DFT results

SrRh₂Sn₂ (space group I4/mmm) by DFT-r2SCAN → volume 22.7 Å³ per atom
rock-salt YSb (space group Fm-3m) by DFT-PBEsol (remark: doubtful) → volume 28.6 Å³ per atom [expt.: volume = 29.28 Å³/atom (diffraction)]
Ni₃PdAu₂Zn₂ (space group Fmmm) by SevenNet-l3i5 (machine-learned potential) → volume 14.1 Å³ per atom
HgAl₄Sb₄Te (space group Cm) by N12 → volume 29.8 Å³ per atom